PBEsol+SOC predicts that Ti3Pb in P6_3/mmc has an electronic density of states near the Fermi level (within about 0.2 eV) of 1.201 states/eV per atom.
SCAN predicts that NbRuRhCu in Pmmm has an electronic density of states near the Fermi level (within about 0.2 eV) of 0.874 states/eV per atom and a mean Fermi velocity ⟨v_F⟩ of 2.879 10⁵ m/s.
HISS+SOC gives NbCu2 in I4/mmm an electronic density of states near the Fermi level (within about 0.2 eV) of 0.645 states/eV per atom and a mean Fermi velocity ⟨v_F⟩ of 5.985 10⁵ m/s.
In experiments on unstrained CaMn2Sb2 (trigonal CaAl2Si2-type, P-3m1), the ordered moment is 2.8 μB (for Mn, neutron diffraction). MS0 predicts that CaMn2Sb2 in P2_1/m (at the lattice parameters of CaMn2Bi2) has an electronic density of states near the Fermi level (within about 0.2 eV) of 0.487 states/eV per atom, a spin polarisation near the Fermi level of -10.22 % and a maximum atom-resolved spin moment of 3.856 Bohr magnetons.
GGA-PBEsol predicts that Nb5Zn in P-62m has an electronic density of states near the Fermi level (within about 0.2 eV) of 1.285 states/eV per atom, a polarization-averaged intraband plasma energy of 4.250 eV, an in-plane Drude plasma frequency of 4.383 eV, a c-axis Drude plasma frequency of 3.972 eV, a direction-averaged resistivity scaling figure of merit (ρ_0λ) of 8.851 10⁻¹⁶ Ω m² and a basal-plane resistivity scaling figure of merit (ρ_0λ) of 8.573 10⁻¹⁶ Ω m².
r²SCAN gives IrRu3 in P6_3/mmc an electronic density of states near the Fermi level (within about 0.2 eV) of 0.841 states/eV per atom.
r2SCAN+SOC gives MoRu3Si4 in R3 an electronic density of states near the Fermi level (within about 0.2 eV) of 0.584 states/eV per atom.
AM05 predicts that ZrPt2Cu in I4/mmm has an electronic density of states near the Fermi level (within about 0.2 eV) of 0.392 states/eV per atom and a mean Fermi velocity ⟨v_F⟩ of 5.432 10⁵ m/s.